- SrMg$_2$Si$_2$ in No. 164: PBEsol heat of formation -0.07 eV atom⁻¹
- AlB2-type LuB$_2$ in No. 191: PBEsol atomic volume 10.9 Å^3/atom [measured: volume = 11.26 Å³/atom (diffraction)]
- rock-salt AgCl in No. 225: GFN1-xTB (tight binding) average electron effective mass 0.74 mₑ [measured: electron mass = 0.431 m_e (polaron mass, low temperature, cyclotron resonance)]
- TiAgGa$_2$ in No. 187: r2SCAN bulk modulus K 109 GPa
- rhombohedral Al$_4$C$_3$, -1% biaxial strain parallel to (0001): PBEsol S-wave velocity of the polycrystalline material 6.214 km/s, θ$_D$^el 913.6 K
- WCu$_2$Pt in No. 123: PBEsol (remark: doubtful) intrinsic resistivity at 300 K 67.3 μΩ·cm
- zinc-blende AlP, P = 0.5 GPa: HSE06 theoretical minimum direct energy gap 4.252 eV [measured: AlP (zincblende, F-43m) at ambient pressure: smallest direct gap = 3.62 eV (300 K, excitonic gap, photoluminescence)]
- ScAuSn in No. 194, fixed LiAuSn cell: r2SCAN theoretical band-gap energy 0.00 eV
- δ′-NbN, -1.2% biaxial strain parallel to (0001): PBEsol strain along the (0001) plane normal 0.658 %
- AlB2-type ScB$_2$, +0.8% biaxial strain parallel to (10$\bar{1}$0): PBE atomic volume 10.2 Å^3/atom [measured: unstrained ScB2 (P6/mmm): volume = 10.08 Å³/atom (diffraction)]
- CsCl-type LiAg: PBEsol lattice parameter a 3.110 Å, mass density 6.340 g/cm3, average distance from each atom to its closest neighbor 2.693 Å [measured: a = 3.169 Å (CsCl type), density = 5.99 g/cm³ (CsCl type)]
- ZrTa$_2$C$_3$ in No. 71: PET-OMAD-S (machine-learned potential) atomic volume 11.4 Å^3/atom
- half-Heusler ScNiSb in No. 216: PET-OMat-S (machine-learned potential) directionally averaged lattice thermal conductivity κ$_L$ at 300 K 12.39 W m-1 K-1, κ$_l$,avg (300 K, no isotope scattering) 12.76 W m-1 K-1 [measured: thermal conductivity = 8.1 W/(m K) (295 K, measured total)]
- GaAlP2 in R3m: PBEsol average electron effective mass 0.33 mₑ
- ordered Si$_{0.5}$Ge$_{0.5}$ in No. 156: PBEsol (remark: without LO-TO splitting) maximum zone-center phonon frequency (no LO-TO splitting) 467 cm⁻¹ [measured: Si0.5Ge0.5 (diamond-type random alloy, Fd-3m): highest zone-centre phonon = 490 cm⁻¹ (film, 300 K, Raman scattering)]
- AlB2-type ZrB$_2$ in No. 191: PBEsol atomic volume 10.1 Å^3/atom [measured: volume = 10.18 Å³/atom (diffraction)]